Simulation summary

With PBE+D3(BJ), we obtain for CaCl2-type CaBr2 (Pnnm) (remark: without LO-TO splitting) a highest zone-center phonon frequency of 212 cm-1.

Calculations on orthorhombic CoCu (#65) with PET-OMat-S (machine-learned potential) (remark: without LO-TO splitting) yield a highest zone-center phonon frequency of 267 cm-1.

With GGA-PBEsol, we obtain for rock-salt sodium bromide (-1.5% (111) biaxial strain) a computed band gap of 3.94 eV. When unstrained NaBr (rock-salt, Fm-3m) is measured, the band gap is 7.5 eV (approximate).

With revTPSS, we obtain for tetragonal TaWN₂ (#123) a formation energy of -0.32 eV/atom.

With GGA-PBE, we obtain for trigonal MnFeTe₂ (#164) (-1% (0001) biaxial strain) a net magnetic moment of 1.15 μB/atom.

Calculations on trigonal Mo₂Se₃Te (#156) (uniaxially strained by +0.5% along [112̄0]) with vdW-DF-C09 (remark: doubtful) yield a mean electron effective mass of 0.57 m_e.

With HSE, we obtain for cubic perovskite lanthanum aluminium oxide (uniaxially strained by -1.5% along [110]) a computed smallest direct gap of 4.844 eV. In experiments on unstrained LaAlO3 (R-3c), the band gap is 5.6 eV (single crystal, optical measurement).

Calculations on K2BaMgP2O8 (P-3m1) (-1.5% biaxial strain in the (0001) plane) with GGA-PBEsol yield an energy relative to the unstrained cell of 4.592 meV/atom and a mean in-plane stress, positive in tension of -3.457 GPa.